Calculated properties

cubic PbHfO3 in Pm-3m by DFT (LDA) → calculated VBM–CBM gap 2.39 eV [observed: PbHfO3 (perovskite, Pbam): band gap = 3.4 eV (optical measurement)]
KVN$_2$ in Fd$\bar{3}$m, in the unit cell of RbVN$_2$ by DFT (r2SCAN) → calculated VBM–CBM gap 0.77 eV
ReNbS$_4$ in R3m by PBEsol+DMFT → calculated VBM–CBM gap 0.00 eV [observed: ReNbS4 (alloy, P-6m2): optical gap = 1.03 eV (1 layer, FTIR absorption onset)]
PtSeTe in P3m1 by DFT (LDA) → calculated VBM–CBM gap 0.00 eV
PbTiH$_4$ in R$\bar{3}$m by DFT (PBEsol) → calculated VBM–CBM gap 0.00 eV
CO$_2$ (carbon dioxide) in Pbcn by M08-SO → calculated VBM–CBM gap 10.76 eV
MoP$_2$ (molybdenum diphosphide) in Cmc2$_1$ by r2SCAN+D3(BJ) → calculated VBM–CBM gap 0.00 eV [observed: band gap = 0 eV (orthorhombic Cmc21, metallic, no gap)]
Cu3Au-type PtCu$_3$, biaxial ε$_∥$ = +2%, (110) plane by hybrid DFT (HSE06) → calculated VBM–CBM gap 0.00 eV [observed: unstrained PtCu3 (ordered L1_2, Pm-3m): band gap = 0 eV (metallic, no gap)]
MgZnS$_2$ in Pmc2$_1$, uniaxially strained by -3.6% along [010], zero transverse strain by M05-2X → calculated VBM–CBM gap 6.15 eV
PbSnSe$_2$ in P4/mmm by DFT (LDA) → calculated VBM–CBM gap 0.00 eV
BaIrSnO6 in P312 by hybrid DFT (HSE06) → calculated VBM–CBM gap 1.34 eV
CdCrRh$_4$Ga$_2$ in P4/mmm by hybrid DFT (HSE06) → calculated VBM–CBM gap 0.00 eV
ZrTaSn2S8 in P2/m, +2.4% biaxial strain in the (100) plane by HSE06+D3(BJ) → calculated VBM–CBM gap 0.00 eV
W2N3 in P63/mmc by HSE03 → calculated VBM–CBM gap 0.00 eV
MgHf$_2$Ni$_4$Al in P$\bar{3}$m1, biaxial ε$_∥$ = -0.5%, (10$\bar{1}$0) plane by DFT (r2SCAN) → calculated VBM–CBM gap 0.00 eV
Sn$_5$SSe$_3$Te in R3m, P = 3 GPa by optB88-vdW → calculated VBM–CBM gap 0.00 eV
NiAs-type scandium monotelluride by DFT (LDA) → calculated VBM–CBM gap 0.00 eV
Lu$_2$Zr$_2$S$_7$ in Fd$\bar{3}$m by DFT (r2SCAN) → calculated VBM–CBM gap 0.79 eV
Sc$_2$O$_3$ (scandium oxide) in Pbca, biaxial ε$_∥$ = +1.2%, (100) plane by DD-r2SCANH → calculated VBM–CBM gap 6.58 eV [observed: unstrained Sc2O3 (cubic, Ia-3): band gap = 6.0 eV]
Ba$_2$TiSnO$_6$ in Pmm2 by DFT (PBEsol) → calculated VBM–CBM gap 2.16 eV
Cr$_3$NiP$_4$ in Cc by DFT (PBEsol) → calculated VBM–CBM gap 0.00 eV
Co$_4$Pt$_5$Cd in P4/mmm by hybrid DFT (HSE06) → calculated VBM–CBM gap 0.00 eV
FeMnNi$_3$ in Cmcm by DFT (PBEsol) → calculated VBM–CBM gap 0.00 eV
Cu$_5$S$_4$Te in I$\bar{4}$ by DFT (r2SCAN) → calculated VBM–CBM gap 0.00 eV